| Formula | Space group | Case | measured | Theory | Remark | Result |
|---|---|---|---|---|---|---|
| SnSiC2 | P3m1 | neutral C-on-Si antisite (site 1 of 3), 36-atom cell, from the pure elements | - | RPBE | doubtful: it includes the strain energy of another functional's geometry | ΔEf 4.40 eV |
| rhombohedral ZnGaInO4 | R3m, rhombohedral | neutral vacancy on the oxygen sublattice (next to 1 Ga and 3 In), periodic cell with 28 atoms | - | HSE06@PBE | - | computed highest occupied to lowest unoccupied eigenvalue gap 0.981 eV |
| Al2PAs | R3m | (11-20) surface, 9.9 Å film | - | PBE0@PBE | - | computed lowest direct band-gap energy E_dir 2.579 eV |
| tetragonal Co3Fe2(001) surface | I4/mmm, tetragonal | film 14.2 angstroms in thickness | - | DFT (PBE) | - | work function φ 4.10 eV |
| tetragonal ordered Mg0.5Zn0.5O | P4/mmm, tetragonal | - | - | DFT (PBEsol) | - | highest Γ-point phonon frequency of the simulation cell 498.6 cm⁻¹; enthalpy of mixing ΔH_mix from the Fm-3m end members MgO and ZnO -8.220 meV/atom |
| rhombohedral InCuSTe(11-20) surface | R3m, rhombohedral | film 4.2 angstroms in thickness | - | rSCAN | - | ionisation energy 5.26 eV |
| B2 PtAl | Pm-3m | (110) surface, 17.3 Å film | bulk PtAl (cubic chiral B20 (FeSi type), P213): band gap = 0 eV (metallic, no gap) | DFT (PBE) | - | computed bandgap energy 0.00 eV |
| α-cristobalite GeO2 | P41212 | - | GeO2 (phase not stated): formation enthalpy = -580 kJ/mol (298 K) | DFT (PBE) | doubtful: it includes the strain energy of another functional's geometry | formation enthalpy -1.59 eV/atom |
| monoclinic Ti3ZrSi3Ge | Pm, monoclinic | substitutional antimony impurity at the silicon site (site 2 of 3), +2.4% biaxial strain in the (001) plane (indexed on the ordered cell), 16.7% Sb doping | - | DFT (PBEsol) | - | a-axis lattice constant 5.215 angstrom; unit cell dimension b 3.731 angstrom; unit-cell edge length c 7.188 angstrom; ⟨dNN⟩ (dopant site, 9-fold coordination) 2.758 angstrom; relative change in mean atomic volume 2.353 % |
| monoclinic ZrHf2S4Se2 | C2/m, monoclinic | - | - | PBE+D3(BJ) | - | minimum optical phonon frequency ω_min at the Γ point (imaginary modes negative) 56.16 cm⁻¹ |
| orthorhombic ordered In0.75Ga0.25P | Amm2, orthorhombic | substitutional tin impurity at the indium site (site 2 of 2), sublattice concentration 1/12 | - | DFT (r2SCAN) | doubtful: it includes the strain energy of another functional's geometry | substitution energy 1.32 eV |
| Li3Ga2 | R-3m | - | a = 4.367, c = 13.896 Å (diffraction) | DFT (PBEsol) | doubtful | a-axis lattice constant 4.306 angstrom; unit-cell edge length c 13.68 angstrom; average distance from each atom to its closest neighbor 2.638 angstrom; shortest nearest-neighbor distance 2.630 angstrom |
| monoclinic Pt6STe5 | Cm, monoclinic | - | - | PET-MAD-S 1.6 (machine-learned potential) | - | cell volume per atom 22.8 Å³/atom |
| Zr2Si | I4/mcm | (100) surface, 9.8 Å film | - | DFT (PBE) | doubtful: it includes the strain energy of another functional's geometry | E_surf 2.44 J m-2 |
| monoclinic Mo2W | C2/m, monoclinic | substitutional niobium impurity at the molybdenum site (next to 4 Mo and 4 W), sublattice concentration 1/24 | - | DFT (PBEsol) | - | electronic density of states near the Fermi level (within about 0.4 eV) 0.565 states/eV per atom |
| M'-type TaYO4(010) surface | - | film 10.8 angstroms in thickness | - | DFT (PBE) | - | ionisation energy 7.40 eV |